Simulation summary

* In4P3As (space group Cm): HSE06@PBE theoretical smallest direct gap 1.023 eV
* ordered WS1.5Se0.5 (space group P3m1, #156): PBE theoretical smallest direct gap 1.251 eV
* Na3As (sodium arsenide) (space group P63/mmc, #194): HSE06@PBE theoretical smallest direct gap 0.723 eV
* CdZnSe2 (space group P3m1), on the lattice of HgZnSe2: PBEsol theoretical smallest direct gap 0.606 eV; vs measured: unstrained CdZnSe2 (alloy, F-43m): band gap = 2.1 eV (experimental value quoted from Adachi's 2009 compilation)
* TiGeO4 (space group Cmmm, #65), -1.6% biaxial strain in the (001) plane: GLLB-SC theoretical smallest direct gap 3.087 eV
* Ca3PCl3 perovskite, on the lattice of Ca3AsCl3: HSE06@PBE theoretical smallest direct gap 2.946 eV
* ordered PbSe0.5Te0.5 (space group P3m1, #156): r2SCAN theoretical smallest direct gap 1.302 eV; vs measured: PbSe0.5Te0.5 (alloy, Fm-3m): band gap = 0.3 eV (300 K, optical gap)
* Ga4ScAlN6 (space group Cm, #8), -3.6% uniaxial strain along [001], other dimensions held: PBE theoretical smallest direct gap 2.465 eV
* ordered Sn0.2Si0.8 (space group Cm, #8), +2.4% biaxial strain in the (001) plane, other dimensions held: PBE (remark: doubtful: the gap is so narrow that the bands may be crossed or inverted) theoretical smallest direct gap 0.126 eV
* ZnO (space group F-43m), -4.5% biaxial strain in the (110) plane, other dimensions held: PBEsol theoretical smallest direct gap 0.673 eV; vs measured: unstrained ZnO (zinc blende, F-43m): band gap = 3.27 eV
* Cs2Pb2Cl3Br3 (space group P-4m2), +2% biaxial strain in the (001) plane: HSE06 theoretical smallest direct gap 2.787 eV; vs measured: unstrained CsPbBr1.5Cl1.5 (alloy, Pnma): band gap = 2.6 eV (diffuse reflectance)
* Tl2LiScF6 (space group Fm-3m, #225), at 6 GPa: HSE03 theoretical smallest direct gap 5.149 eV
* B1 magnesium oxide, at 6 GPa: rSCAN theoretical smallest direct gap 5.963 eV; vs measured: MgO (rock-salt, Fm-3m) at ambient pressure: band gap = 8.0 eV (approximate value)
* zinc-blende Si0.5Ge0.5: rev-vdW-DF2 theoretical smallest direct gap 1.504 eV
* SnZn3Hf4O12 (space group Im-3, #204): LDA theoretical smallest direct gap 3.736 eV
* β-cristobalite silica (space group Fd-3m, #227), -1.2% uniaxial strain along [001]: B3LYP theoretical smallest direct gap 7.320 eV; vs measured: unstrained SiO2 (P42/mnm): optical gap = 8.75 eV (single crystal, 290 K, optical absorption threshold)
* Ga2AlPAs2 (space group C2, #5), +1.5% biaxial strain in the (001) plane: HSE06@PBE theoretical smallest direct gap 1.865 eV
* ordered Ge1.5Si1.5N4 (space group P-6, #174), -1.5% biaxial strain in the (0001) plane: HSE06@PBE theoretical smallest direct gap 4.774 eV
* ScGaP2O8 (space group P-4, #81), -1% biaxial strain in the (001) plane: PBE theoretical smallest direct gap 5.049 eV
* titanium dioxide-II: r2SCAN0 theoretical smallest direct gap 5.147 eV; vs measured: TiO2 (anatase, I41/amd): smallest direct gap = 3.98 eV (experiment quoted from earlier work)
* MoSSe (space group P63mc, #186): HSE06+D3(BJ) theoretical smallest direct gap 2.096 eV
* Ba2PbHf3O9 (space group P4/mmm, #123), +1.5% biaxial strain in the (110) plane: HSE06@PBE theoretical smallest direct gap 4.682 eV
* Al5BP6 (space group P3m1, #156): HSE06 theoretical smallest direct gap 1.645 eV
* Cs2AgGaCl6 (space group Fm-3m, #225): HSE06 theoretical smallest direct gap 2.150 eV